Computed values

Q: What does r2SCAN give for the rhodium uranium oxide Rh$_{2}$UO$_{6}$ (space group P4$_{2}$/mnm)?
A: The average volume per atom is 11.8 Å³/atom.

Q: What does r2SCAN give for pyrochlore samarium stannate?
A: The average volume per atom is 13.2 Å³/atom.

Task: estimate the r2SCAN result for calcium peroxide (CaO$_{2}$) (space group C2/c).
Answer: average volume per atom 12.7 Å³/atom

Q: What does r2SCAN give for the lithium gadolinium chloride LiGdCl$_{4}$ (space group I4$_{1}$/a)?
A: The average volume per atom is 23.0 Å³/atom.
In experiments on LiGdCl4 (I41/a), the volume is 22.91 Å³/atom (diffraction).

Q: What does r²SCAN+rVV10 give for the silver gold sulfide AgAuS$_{2}$ (space group C2/m)?
A: The average volume per atom is 20.0 Å³/atom.

Q: What does r2SCAN give for ErB2C2 (space group #127)?
A: The average volume per atom is 9.9 Å³/atom.
Experimentally, ErB2C2 (P4/mbm) has a volume of 9.97 Å³/atom (diffraction).

Task: estimate the r2SCAN result for LaAgMo2O8 (space group I-4).
Answer: average volume per atom 13.9 Å³/atom

Task: estimate the r2SCAN result for the silver bismuth rhodium oxide AgBi$_{2}$RhO$_{6}$ (space group R3).
Answer: average volume per atom 14.1 Å³/atom

Q: What does r²SCAN+rVV10 give for Bi3AsS6 (space group P21/m)?
A: The average volume per atom is 25.7 Å³/atom.

Q: What does r²SCAN+rVV10 give for WSe2 (space group P-6m2)?
A: The average volume per atom is 21.3 Å³/atom.
In experiments on WSe2 (P63/mmc), the volume is 20.26 Å³/atom (diffraction).

Q: What does r2SCAN give for the barium samarium copper sulfide BaSmCuS$_{3}$ (space group Cmcm)?
A: The average volume per atom is 23.9 Å³/atom.

Q: What does r2SCAN give for the magnesium beryllium sulfide MgBeS$_{2}$ (space group Cm)?
A: The average volume per atom is 18.2 Å³/atom.